HISS gives a neutral Si-on-Sn antisite in SnSi4 (Cm) (30-atom cell) a theoretical widest band gap in the vicinity of the Fermi level of 0.942 eV and a theoretical electronic gap between occupied and empty levels of 0.942 eV.
optB88-vdW gives a neutral vacancy on the Ca sublattice in monoclinic CaLaAgSe3 (P2_1/m, monoclinic) (supercell of 24 atoms) a theoretical widest band gap in the vicinity of the Fermi level of 0.916 eV and a theoretical electronic gap between occupied and empty levels of 0.000 eV.
mBEEF gives monoclinic ordered Mg0.125Zn0.875O (Cm, monoclinic) a theoretical widest band gap in the vicinity of the Fermi level of 1.721 eV and a theoretical electronic gap between occupied and empty levels of 1.721 eV.
r2SCAN gives a neutral vacancy on the Cu sublattice in hexagonal KCuS (P6_3/mmc, hexagonal) (supercell of 24 atoms) a theoretical widest band gap in the vicinity of the Fermi level of 1.068 eV and a theoretical electronic gap between occupied and empty levels of 0.000 eV.
DD-RSH-CAM predicts that a Cs-for-K substitution in orthorhombic perovskite KNbO3 (sublattice concentration 1/6) has a theoretical widest band gap in the vicinity of the Fermi level of 4.587 eV and a theoretical electronic gap between occupied and empty levels of 4.587 eV.
vdW-DF3-opt2 gives a Se-for-O substitution in cubic ZnO2 (Pa-3, cubic) (sublattice concentration 1/32) a theoretical widest band gap in the vicinity of the Fermi level of 1.904 eV and a theoretical electronic gap between occupied and empty levels of 1.904 eV. As measured, ZnO2 (Pa-3) has a band gap of 4.6 eV (nanostructure, optical absorption).
GW (G₀W₀@HSE06) gives a neutral Y antisite on the Sc site (site 2 of 2) in monoclinic YScN2 (C2/m, monoclinic) (supercell of 32 atoms) a theoretical widest band gap in the vicinity of the Fermi level of 0.902 eV and a theoretical electronic gap between occupied and empty levels of 0.902 eV.
LDA predicts that monoclinic Ca4PBr5 (C2/m, monoclinic) has a theoretical widest band gap in the vicinity of the Fermi level of 1.962 eV and a theoretical electronic gap between occupied and empty levels of 1.962 eV.
HISS predicts that cubic SrLa2O4 (Fd-3m, cubic) has a theoretical widest band gap in the vicinity of the Fermi level of 5.851 eV and a theoretical electronic gap between occupied and empty levels of 5.851 eV.
HISS gives corundum-type In2O3 (R-3c, rhombohedral) a theoretical widest band gap in the vicinity of the Fermi level of 3.735 eV and a theoretical electronic gap between occupied and empty levels of 3.735 eV. As measured, it has an optical gap of 3.7 eV (corundum (α)).
r2SCANh predicts that P substituting for S (next to 3 Ba and 3 Pb) in BaPb2S3 (P-3m1) (16.7% P) has a theoretical widest band gap in the vicinity of the Fermi level of 1.060 eV and a theoretical electronic gap between occupied and empty levels of 0.000 eV.
DSH predicts that a Bi-for-Sn substitution in rhombohedral MgSnF6 (R-3, rhombohedral) (sublattice concentration 1/4) (remark: doubtful) has a theoretical widest band gap in the vicinity of the Fermi level of 4.870 eV.
AM05 gives wolframite-type ScNbO4 (P2/c, monoclinic) a theoretical widest band gap in the vicinity of the Fermi level of 3.517 eV and a theoretical electronic gap between occupied and empty levels of 3.517 eV. As measured, it has a band gap of 4.8 eV (monoclinic wolframite-type, powder, UV-vis diffuse reflectance).
HSE06 gives a neutral As vacancy (site 3 of 4) in In2Ga3PAs4 (Cm) (30-atom cell) a theoretical widest band gap in the vicinity of the Fermi level of 0.916 eV and a theoretical electronic gap between occupied and empty levels of 0.000 eV.
r2SCAN+D4 gives a Ga-for-Cu substitution in delafossite LaCuO2 (R-3m, rhombohedral) (sublattice concentration 1/8) a theoretical widest band gap in the vicinity of the Fermi level of 1.238 eV and a theoretical electronic gap between occupied and empty levels of 1.238 eV.
HSE06 predicts that rhombohedral RuAgF6 (R-3, rhombohedral) has a theoretical widest band gap in the vicinity of the Fermi level of 1.697 eV, a theoretical electronic gap between occupied and empty levels of 1.697 eV and a largest local spin magnetic moment μ_spin of 2.250 Bohr magnetons.
TASK gives Ta substituting for Ga in InGaZnO4 (R3m) (1 in 4) a theoretical widest band gap in the vicinity of the Fermi level of 2.626 eV and a theoretical electronic gap between occupied and empty levels of 0.000 eV. Experiment gives undoped InGaZnO4 (R-3m) a band gap of 3.5 eV (single crystal).
r2SCAN+rVV10 gives monoclinic Na7PbLi8S8 (Cm, monoclinic) (intermediate defect pair) a theoretical widest band gap in the vicinity of the Fermi level of 1.647 eV and a theoretical electronic gap between occupied and empty levels of 1.212 eV.
r2SCAN+D3(BJ)-ATM gives a Ga-for-Zn substitution (site 1 of 3) in trigonal Cd2HgZn3S6 (P3m1, trigonal) (sublattice concentration 1/12) (remark: doubtful: the moment doesn't fit the electron count, so bands are partly filled on this k-mesh) a theoretical widest band gap in the vicinity of the Fermi level of 0.942 eV and a theoretical electronic gap between occupied and empty levels of 0.000 eV.
DD-RSH-CAM predicts that a S-for-O substitution (5-fold site) in hexagonal BaAl2O4 (P6_322, hexagonal) (sublattice concentration 1/24) has a theoretical widest band gap in the vicinity of the Fermi level of 7.107 eV and a theoretical electronic gap between occupied and empty levels of 7.107 eV. In experiments on BaAl2O4 (P63), the optical gap is 6.5 eV (roughly, at 10 K, by ultraviolet excitation spectroscopy, on a powder).
HSE06 predicts that a Sb-for-S substitution in tetragonal Hg2ZnSTe2 (I-4m2, tetragonal) (sublattice concentration 1/5) (remark: doubtful: the moment doesn't fit the electron count, so bands are partly filled on this k-mesh) has a theoretical widest band gap in the vicinity of the Fermi level of 0.213 eV, a theoretical electronic gap between occupied and empty levels of 0.000 eV, a net spin magnetization integrated over the cell of 0.750 Bohr magnetons and a largest local spin magnetic moment μ_spin of 0.148 Bohr magnetons.
HSE06 gives Mo substituting for Zn in wurtzite ZnTe (P63mc) (1 in 18) (remark: doubtful: a missing or small moment may come from starting with too little spin, or none) a theoretical widest band gap in the vicinity of the Fermi level of 1.406 eV and a theoretical electronic gap between occupied and empty levels of 1.406 eV. When ZnTe (P63mc) is measured, the band gap is 2.3 eV (nanostructure, micro-photoluminescence of single nanowires at room temperature).
GW (G₀W₀@r2SCAN) gives wurtzite-derived MgGeN2 a theoretical widest band gap in the vicinity of the Fermi level of 4.392 eV and a theoretical electronic gap between occupied and empty levels of 4.392 eV. Experimentally, MgGeN2 (Pna21) has a band gap of 4.28 eV (film, optical transmittance).
HSE06 predicts that a neutral native In interstitial in triclinic InGa5P3Sb3 (P1, triclinic) (supercell of 24 atoms) has a theoretical widest band gap in the vicinity of the Fermi level of 0.664 eV and a theoretical electronic gap between occupied and empty levels of 0.000 eV.